Computed values

[PBEsol] ZnGeN2 in Ima2, at 5 GPa: volume = 12 Å³ per atom [measured: ZnGeN2 (Pna21) at ambient pressure: volume = 11.40 Å³/atom (diffraction)]
[r2SCAN] TiGe2S2O4 in P1: volume = 18 Å³ per atom
[SevenNet-0 (machine-learned potential)] SnGeSi2O8 in P2/m, +2% uniaxial strain along [010]: volume = 10 Å³ per atom
[AM05] Ni in Fm-3m, no spin: volume = 10 Å³ per atom [measured: Ni (Fm-3m): volume = 10.94 Å³/atom (293 K, diffraction)]
[PET-OMat-S (machine-learned potential)] B2 TiOs in Pm-3m: volume = 15 Å³ per atom [measured: volume = 14.61 Å³/atom (diffraction)]
[SevenNet-0+D3(BJ) (machine-learned potential)] magnesium zinc chloride (Mg2ZnCl6) in C2/m: volume = 22 Å³ per atom
[LDA] tantalum molybdenum carbide (TaMoC2) in P-3m1: volume = 11 Å³ per atom
[rigid-ion Morse (force field)] Ti3SiO8 in P2/m, -2.4% biaxial strain in the (001) plane: volume = 10 Å³ per atom